First-principles data

* ordered Mg0.5Cd0.5S (space group Pna21): HSE06 hybrid DFT calculated E_g^dir 3.37 eV
* LuTe2 (space group Pnnm): HSE06 hybrid DFT calculated E_g^dir 1.53 eV, calculated SOC-corrected band gap 0.56 eV
* scheelite-type thorium orthogermanate: HSE06 hybrid DFT calculated E_g^dir 6.08 eV, calculated SOC-corrected band gap 6.03 eV
* Mg4N2S (space group Pnma): HSE06 hybrid DFT calculated E_g^dir 3.10 eV
* Sn2GeS3 (space group Pnma): r2SCAN+rVV10 calculated E_g^dir 1.29 eV
* CaSi4O9 (space group P21): HSE06 hybrid DFT calculated E_g^dir 6.73 eV
* Ba2PbTiO6 (space group Fm-3m): r2SCAN meta-GGA calculated E_g^dir 2.00 eV
* Mg3Zn5Pt4O16 (space group P2/m): HSE06 hybrid DFT calculated E_g^dir 2.72 eV, calculated SOC-corrected band gap 2.78 eV, mass density 7.73 g/cc, formation energy with respect to competing phases 9 meV atom⁻¹
* beta-copper thiocyanate (space group R3m): HSE06 hybrid DFT calculated E_g^dir 3.67 eV, mass density 2.81 g/cc, formation energy with respect to competing phases 257 meV atom⁻¹ [measured: CuSCN (phase not stated): density 2.85 g/cm³ (288 to 298 K); CuSCN (rhombohedral beta-CuSCN, R3m): smallest direct gap 3.84 eV (film, UV-vis absorption)]
* ordered Sn0.5Si0.5OF2 (space group Cmme): HSE06 hybrid DFT calculated E_g^dir 5.41 eV, calculated SOC-corrected band gap 5.42 eV
* CsCuF4 (space group Cmc21): HSE06 hybrid DFT calculated E_g^dir 4.05 eV, calculated SOC-corrected band gap 4.03 eV
* magnesium ditantalate (MgTa2O6) (space group P321): HSE06 hybrid DFT calculated E_g^dir 5.14 eV, calculated SOC-corrected band gap 5.12 eV [measured: MgTa2O6 (P42/mnm): optical gap 4.28 eV (at an unstated temperature, from the absorption edge in transmission, on a single crystal)]
* DyYGaAlO6 (space group P-1): HSE06 hybrid DFT (remark: 4f levels left out) calculated E_g^dir 6.88 eV, calculated SOC-corrected band gap 6.86 eV
* tin(IV) sulfide (SnS2) (space group R-3m): r2SCAN+rVV10 calculated E_g^dir 1.97 eV [measured: SnS2 (P-3m1): smallest direct gap 2.88 eV (optical measurement)]
* Ba2AgBiTe (space group P63/mmc): HSE06 hybrid DFT calculated E_g^dir 0.65 eV, calculated SOC-corrected band gap 0.20 eV
* Sb2SiO5 (space group C2/c): HSE06 hybrid DFT calculated E_g^dir 4.61 eV, calculated SOC-corrected band gap 4.59 eV, mass density 5.15 g/cc, formation energy with respect to competing phases 54 meV atom⁻¹
* Rb2Pd3Se4 (space group Fmmm): HSE06 hybrid DFT calculated E_g^dir 1.88 eV, calculated SOC-corrected band gap 1.61 eV
* Co2TcO4(OH)3 (space group P21/m): r2SCAN+U+rVV10 calculated E_g^dir 1.70 eV
* MnF2 (space group Pbcn): r2SCAN+U calculated E_g^dir 3.88 eV [measured: MnF2 (rutile, P42/mnm): band gap 9.0 eV]
* MgSnN2 (space group R-3m): HSE06 hybrid DFT calculated E_g^dir 3.42 eV, calculated SOC-corrected band gap 3.15 eV [measured: MgSnN2 (alloy, Fm-3m): band gap 2.3 eV]
* B3AsP2 (space group Cc): HSE06 hybrid DFT calculated E_g^dir 2.63 eV, calculated SOC-corrected band gap 1.85 eV
* Sr2Ca(SO4)F4 (space group Pmma): HSE06 hybrid DFT calculated E_g^dir 7.50 eV, mass density 3.84 g/cc, formation energy with respect to competing phases 38 meV atom⁻¹
* CaMg2B30C6N24 (space group P-3): HSE06 hybrid DFT calculated E_g^dir 1.92 eV
* Ba2BeAlO3N (space group C2/m): HSE06 hybrid DFT calculated E_g^dir 3.71 eV
* Li2MgO2 (space group P42/nmc): HSE06 hybrid DFT calculated E_g^dir 5.83 eV, mass density 2.42 g/cc, formation energy with respect to competing phases 85 meV atom⁻¹
* CuNbMo2S6 (space group Pnma): HSE06 hybrid DFT calculated E_g^dir 0.99 eV, calculated SOC-corrected band gap 0.98 eV
* RuSn (space group P213): r2SCANh calculated E_g^dir 0.55 eV, mass density 10.77 g/cc, formation energy with respect to competing phases 66 meV atom⁻¹
* H2TeO4 (space group P21/c): HSE06 hybrid DFT calculated E_g^dir 3.70 eV
* KSr4GaAs2Te3 (space group P42/m): HSE06 hybrid DFT calculated E_g^dir 2.18 eV, calculated SOC-corrected band gap 1.87 eV
* tetragonal LaVO4 (space group I41/amd): HSE06 hybrid DFT calculated E_g^dir 4.61 eV, calculated SOC-corrected band gap 4.58 eV [measured: LaVO4 (monoclinic monazite, P21/c): band gap 3.5 eV (powder)]
* BGO (BGO): DFT (PBEsol) calculated E_g^dir 3.60 eV [measured: band gap 4.1 eV (eulytite, 298 K, approximate value)]
* Hf3TiGe7TcF32 (space group Cm): HSE06 hybrid DFT calculated E_g^dir 3.52 eV